[GW (G₀W₀@r²SCAN)] germanium monosulfide (Cmcm, orthorhombic), start: r²SCAN: calculated E_gap = 1.08 eV; vs lab value: GeS (orthorhombic layered, Pnma): band gap 1.69 eV (80 K, optical absorption)
[r²SCAN, from the Fermi surface] ordered Hf0.75Zr0.25C (R-3m, rhombohedral): mean plasma energy ħω_p = 3.61 eV
[a photodiode's simulation (drift-diffusion, with HSE06's gap and AMSET on r²SCAN's bands)] ferroelectric barium aluminate, wavelength: 160, thickness: 2000, diameter: 50, bias: 3, gap: HSE06, bands: semilocal: QE at 160 nm = 100 %
[HSE06 hybrid DFT] aluminum tetraoxycarbide (Cmc2_1, orthorhombic): calculated E_gap = 5.18 eV